Within r²SCAN, cubic La4Rh3 (space group I-43d) (+1.5% (110) biaxial strain) is found to have a mass density of 7.812 g/cm^3, an average nearest-neighbor distance of 2.829 Å, a minimum first-shell coordination distance d_min of La of 2.820 Å, a distance from lanthanum to the furthest atom in its first coordination sphere of 2.876 Å and an ε⊥ (normal to the (110) plane) of -1.695 %.

rhombohedral InGa3O6 (space group R3) (-1% (0001) biaxial strain) was studied in GGA-PBEsol, where its ε⊥ (normal to the (0001) plane) equals 0.859 %.

Within r²SCAN, tetragonal Ta2Nb2CN3 (space group P4/mmm) is found to have an E_form of -1.00 eV atom⁻¹.

Within SevenNet-l3i5+D3(BJ) (machine-learned potential), trigonal Mg3Bi2 is found to have a GH of 9.84 GPa, an isotropic Young's modulus in the Voigt–Reuss–Hill (VRH) scheme of 27.58 GPa, an elastic modulus C11 of 54.93 GPa, an elastic modulus C12 of 43.39 GPa, an elastic modulus C13 of 37.40 GPa and an elastic modulus C33 of 73.46 GPa. Experimentally, it has a shear modulus of 13.4 GPa (resonant ultrasound spectroscopy) and a Young's modulus of 36 GPa (by resonant ultrasound spectroscopy).

Within GGA-PBE, a sheet of W2Se3Te (+0.8% biaxial strain in its plane) (remark: doubtful) is found to have a conduction band minimum below the vacuum level of 3.47 eV.

Within GGA-PBEsol, GaAl2 (space group I4/mmm) (at 5 GPa) is found to have a DOS near EF (about ±0.2 eV) of 0.374 states/eV per atom.

monoclinic In2AlN2P (space group Pm) was studied in GGA-PBEsol, where its DOS near EF (about ±0.4 eV) equals 0.065 states/eV per atom.

Within GFN1-xTB (tight binding), trigonal InGa2P2As (space group P3m1) (at 4 GPa) (remark: without LO-TO splitting) is found to have a highest phonon wavenumber at q = 0 (without LO–TO splitting) of 367 cm-1.